Computed values

1. Hg$_{2}$WMoN$_{4}$ in P$\bar{6}$m2, #187: PBEsol volume 13 Å³/atom
2. Ta$_{5}$Mo in Cmmm, #65, 8 GPa: PBEsol volume 17 Å³/atom
3. TaAs2PO10 in Fmmm, at 8 GPa: PBEsol volume 9 Å³/atom
4. WRu$_{2}$Ni in P4/mmm, #123: r2SCAN volume 13 Å³/atom
5. PtSbS in P2$_{1}$3, #198: vdW-DF2 volume 23 Å³/atom
6. ecandrewsite (zinc metatitanate), biaxial ε$_{∥}$ = +3%, (0001) plane: BLYP volume 11 Å³/atom
7. Co$_{3}$Ag$_{6}$Sn$_{2}$Bi in P3m1, #156: PET-OMat-S (machine-learned potential) volume 18 Å³/atom
8. TaSi2 in Cmcm: rev-vdW-DF2 volume 15 Å³/atom; vs lab value: TaSi2 (P6422): volume 14.47 Å³/atom (diffraction)
9. In$_{2}$Ga$_{3}$P$_{2}$Sb$_{3}$ in R3m, #160: r2SCAN volume 28 Å³/atom
10. Ca$_{2}$ScBiO$_{6}$ in Fm$\bar{3}$m, #225: LDA volume 13 Å³/atom
11. HfTi$_{5}$Sn$_{2}$O in Cm, #8: r2SCAN volume 17 Å³/atom
12. antifluorite magnesium germanide in Fm$\bar{3}$m, #225: r2SCAN volume 21 Å³/atom
13. Ta$_{3}$Sn in Pm$\bar{3}$n, #223, ε_[111] = +1%, uniaxial: PET-OMat-S (machine-learned potential) volume 19 Å³/atom; vs lab value: unstrained Ta3Sn (Pm-3n): volume 18.36 Å³/atom (diffraction)
14. Hg$_{2}$CdTe$_{3}$ in P$\bar{3}$m1, #164: LAK volume 31 Å³/atom
15. BeMgGe$_{2}$P$_{4}$ in I$\bar{4}$, #82: PBEsol volume 20 Å³/atom
16. Zr$_{4}$GeCdC$_{2}$ in P$\bar{6}$m2, #187: PBEsol volume 17 Å³/atom
17. CrV2MoN4 in P-3m1, +1% biaxial strain in the (0001) plane: PBEsol volume 9 Å³/atom
18. V2RhS4Se2 in P3m1: rev-vdW-DF2 volume 18 Å³/atom
19. InRuNi$_{2}$C in P4/mmm, #123: MACE-MPA-0 (machine-learned potential) volume 12 Å³/atom
20. AgBiSb2Te4 in Pmmm: PBEsol volume 29 Å³/atom
21. C$_{13}$H$_{10}$N$_{4}$Te$_{5}$ in C2, #5: r²SCAN+D3(BJ) volume 15 Å³/atom
22. AuCuIn$_{2}$Bi$_{4}$ in P3m1, #156, biaxial ε$_{∥}$ = +0.5%, (0001) plane: r2SCAN volume 28 Å³/atom
23. Rb$_{2}$CaMgSb$_{2}$ in P$\bar{4}$m2, #115, ε_[001] = +1%, uniaxial: PET-MAD-S 1.6 (machine-learned potential) volume 37 Å³/atom
24. In$_{3}$Ga$_{4}$BAs$_{8}$ in P3m1, #156: r2SCAN volume 24 Å³/atom